DFT results

Experimentally, Cu2CdSnSe4 (I-42m) has a volume of 24.26 Å³/atom (diffraction). stannite-type copper cadmium tin selenide was studied in r2SCAN, where its volume per atom equals 24.6 Å3/atom. orthorhombic Zr<sub>4</sub>CN in Cmmm, orthorhombic was studied in r2SCAN, where its lattice constant a equals 7.701 Å, its lattice constant b equals 7.726 Å, its lattice parameter c equals 3.356 Å, its density ρ equals 6.501 g cm⁻³, its average nearest-neighbor distance ⟨d<sub>NN</sub>⟩ equals 2.288 Å and its d<sub>min</sub>(Zr–first shell) equals 2.287 Å. orthorhombic Ga<sub>3</sub>AlP<sub>3</sub>Sb in Amm2, orthorhombic (constrained to the Ga<sub>3</sub>AlAs<sub>3</sub>Sb lattice) was studied in PBEsol (remark: without LO-TO splitting), where its highest optical phonon frequency at Γ equals 345 cm^-1. hexagonal titanium in P6/mmm, hexagonal (uniaxial strain ∥ [0001]: +1.5%) was studied in r2SCAN, where its mean transverse normal strain equals -0.265 %.